Computed values

We ran r2SCAN on CaHg3 (space group P63/mmc) and found that its net magnetic moment is 0.00 μB/atom. When As2CuFeRb (space group I-4m2) is calculated with r2SCAN, the bulk modulus is 35 GPa. We ran r²SCAN+rVV10 on B2O6SrZr (space group R-3) and found that its volume is 12.1 Å³/atom. We ran r2SCAN on NpO4Rb2 (space group I4/mmm) and found that its largest atomic moment is 0.94 μB, its magnetisation is 0.00 T and its lead of parallel spins over the best other order is -13 meV per magnetic atom. We ran r2SCAN on Hf3Ni2Ru2Si4 (space group Imm2) and found that its formation energy is -0.84 eV/atom. We ran HSE06 on B2KO6Rb2Sc (space group P-3m1) and found that its calculated band gap is 4.94 eV. We ran PBE on Li4OI2 (space group P-6) and found that its net magnetic moment is 0.00 μB/atom. When Ti2Nb2S7 (space group P3m1) is calculated with r2SCAN, the formation energy is -1.36 eV/atom. When MgCdMnTe3 (space group P3m1) is calculated with r2SCAN, the density is 4.74 g/cm³, the energy above competing phases is 5 meV/atom and the cohesive energy is 2.87 eV/atom. When OsSeTe (space group P213) is calculated with r2SCAN, the formation energy is -0.18 eV/atom. We ran r2SCAN on Cu2O(SeO3) (space group C2/m) and found that its largest atomic moment is 0.62 μB and its magnetisation is 0.00 T. When Cu2O(SeO3) (P213) is measured, the ordered moment is 0.61 μB (for Cu, total ordered moment per Cu, two-sublattice ferrimagnetic model, neutron powder diffraction). When Cu2O(SeO3) (P213) is measured, the saturation moment per atom is 0.1429 μB (single crystal, 2 K, SQUID magnetometry). We ran r²SCAN+U on Fe2O6Y (space group P-31m) and found that its largest atomic moment is 3.27 μB and its magnetisation is 0.00 T.